Sn (Imma, No. 74)
functional: DFT (LDA)
DOS near E<sub>F</sub> (about ±0.2 eV): 0.451 states/eV per atom
average Fermi velocity: 12.90 10⁵ m/s

1T-TaSe2 (P-3m1), -2% biaxial strain in the (0001) plane
functional: optB88-vdW
DOS near E<sub>F</sub> (about ±0.2 eV): 0.527 states/eV per atom
average Fermi velocity: 5.124 10⁵ m/s
strain energy: 7.865 meV per atom
avg. in-plane stress (+ = tension): -3.038 GPa

HfN (P63/mmc), +0.8% uniaxial strain along [0001]
functional: DFT (PBEsol)
DOS near E<sub>F</sub> (about ±0.2 eV): 0.278 states/eV per atom

Ti3Nb2CN4 (R3m), +2% uniaxial strain along [0001]
functional: DFT (PBEsol)
DOS near E<sub>F</sub> (about ±0.2 eV): 0.351 states/eV per atom
strain energy: 4.589 meV per atom
uniaxial tensile stress (negative in compression): 7.723 GPa

LiAg<sub>2</sub>Cd (Fm-3m, No. 225), with the lattice vectors of MgAg<sub>2</sub>Cd
functional: vdW-DF-cx
DOS near E<sub>F</sub> (about ±0.2 eV): 0.303 states/eV per atom
average Fermi velocity: 11.77 10⁵ m/s

MoWNi (P3m1), on the lattice of MoCoNi
functional: DFT (PBEsol)
DOS near E<sub>F</sub> (about ±0.2 eV): 0.832 states/eV per atom
average Fermi velocity: 4.205 10⁵ m/s
polarization-averaged intraband plasma energy: 7.057 eV
bare in-plane plasma frequency ω<sub>p</sub>,ab: 8.207 eV
c-axis Drude plasma frequency: 3.835 eV
bulk resistivity × MFP, directional mean: 6.029 10⁻¹⁶ Ω m²

Au<sub>2</sub>PbSnTe<sub>4</sub> (I-4, No. 82)
functional: DFT (LDA)
remark: doubtful
DOS near E<sub>F</sub> (about ±0.2 eV): 0.306 states/eV per atom

LuNi2B2C (I4/mmm)
functional: DFT (PBEsol)
DOS near E<sub>F</sub> (about ±0.2 eV): 0.475 states/eV per atom
polarization-averaged intraband plasma energy: 4.683 eV
bare in-plane plasma frequency ω<sub>p</sub>,ab: 4.787 eV
c-axis Drude plasma frequency: 4.465 eV
bulk resistivity × MFP, directional mean: 9.690 10⁻¹⁶ Ω m²
ρλ perpendicular to the c-axis: 9.424 10⁻¹⁶ Ω m²
observed: plasma energy = 4 eV (single crystal), plasma energy = 3.3 eV (in the basal plane, at room temperature, by infrared reflectance, on a single crystal), plasma energy = 4 eV (quoted from Bommeli et al. 1997)

D023 ZrAl<sub>3</sub> (I4/mmm, No. 139), at 7.5 GPa
functional: DFT (LDA)
DOS near E<sub>F</sub> (about ±0.2 eV): 0.252 states/eV per atom

KTi2TaO6 (P4mm)
functional: DFT (PBE)
remark: not the ground state
DOS near E<sub>F</sub> (about ±0.2 eV): 0.295 states/eV per atom
spin polarization ratio near the Fermi energy: 69.46 %
maximum spin magnetic moment on a single atom: 0.892 μ_B

CuZn (Pm-3m, No. 221), with the lattice vectors of AuZn
functional: DFT (PBEsol)
DOS near E<sub>F</sub> (about ±0.2 eV): 0.280 states/eV per atom
average Fermi velocity: 13.13 10⁵ m/s
modulus of rigidity (Hill average): 13.95 GPa
Young's modulus E in the Hill approximation: 37.00 GPa
single-crystal elastic constant C11: 37.20 GPa
single-crystal elastic constant C12: 34.45 GPa
observed: unstrained CuZn (B2, Pm-3m): C11 = 129 GPa (single crystal, 298 K); unstrained CuZn (Pm-3m): shear modulus = 36.9 GPa (298 K, Hill average of single-crystal elastic constants, ultrasonic), C12 = 109.7 GPa (single crystal); unstrained CuZn (bcc): Young's modulus = 98.067 GPa (polycrystal)

ZrMoN<sub>2</sub> (P-6m2, No. 187), +1% isotropic strain within the (10-10) plane
functional: r²SCAN+rVV10
DOS near E<sub>F</sub> (about ±0.2 eV): 0.321 states/eV per atom

HfMoN2 (P-3m1)
functional: DFT (LDA)
DOS near E<sub>F</sub> (about ±0.2 eV): 0.302 states/eV per atom

SnTiC2 (R-3m), at 1.5 GPa
functional: DFT (r2SCAN)
DOS near E<sub>F</sub> (about ±0.2 eV): 0.166 states/eV per atom
average Fermi velocity: 5.013 10⁵ m/s

Nb<sub>2</sub>ZrO<sub>6</sub> (Immm, No. 71), -2.25% biaxial strain in (001), no Poisson relaxation
functional: DFT (PBEsol)
DOS near E<sub>F</sub> (about ±0.2 eV): 0.940 states/eV per atom

RuCu (P-6m2)
functional: DFT (PBEsol)
DOS near E<sub>F</sub> (about ±0.2 eV): 1.240 states/eV per atom
average Fermi velocity: 3.685 10⁵ m/s
polarization-averaged intraband plasma energy: 7.307 eV
bare in-plane plasma frequency ω<sub>p</sub>,ab: 7.919 eV
c-axis Drude plasma frequency: 5.895 eV
bulk resistivity × MFP, directional mean: 4.587 10⁻¹⁶ Ω m²

Pb<sub>2</sub>Si<sub>3</sub>C<sub>3</sub>Sn<sub>2</sub> (R3m, No. 160)
functional: rVV10
DOS near E<sub>F</sub> (about ±0.2 eV): 0.224 states/eV per atom

rammelsbergite (NiAs<sub>2</sub>) (Pnnm, No. 58), +1.6% isotropic strain within the (001) plane
functional: rev-vdW-DF2
DOS near E<sub>F</sub> (about ±0.2 eV): 0.428 states/eV per atom
strain energy: 5.082 meV per atom
avg. in-plane stress (+ = tension): 2.746 GPa

ordered Hf<sub>0.2</sub>Zr<sub>0.8</sub>N (R-3m, No. 166), -1% isotropic strain within the (0001) plane
functional: DFT (LDA)
DOS near E<sub>F</sub> (about ±0.2 eV): 0.339 states/eV per atom

TiTaGe<sub>2</sub> (Cmmm, No. 65), at 5 GPa
functional: DFT (r2SCAN)
DOS near E<sub>F</sub> (about ±0.2 eV): 0.507 states/eV per atom

Ag<sub>2</sub>Cu<sub>2</sub>Al (R3m, No. 160), +3.6% axial strain in the [0001] direction
functional: DFT (PBE)
remark: doubtful: the k-mesh, or the interpolation on it, may be too coarse
DOS near E<sub>F</sub> (about ±0.2 eV): 0.301 states/eV per atom

double perovskite Sr<sub>2</sub>CuWO<sub>6</sub>
functional: AM05
remark: doubtful
DOS near E<sub>F</sub> (about ±0.2 eV): 0.168 states/eV per atom
spin polarization ratio near the Fermi energy: 13.13 %

IrGe (Pnma), -1% biaxial strain in the (001) plane
functional: DFT (PBEsol)
DOS near E<sub>F</sub> (about ±0.2 eV): 0.558 states/eV per atom
strain energy: 3.127 meV per atom
avg. in-plane stress (+ = tension): -2.889 GPa

CoAg (Pmm2), on the lattice of CoCu
functional: DFT (PBE)
DOS near E<sub>F</sub> (about ±0.2 eV): 0.973 states/eV per atom
spin polarization ratio near the Fermi energy: -71.56 %
maximum spin magnetic moment on a single atom: 1.466 μ_B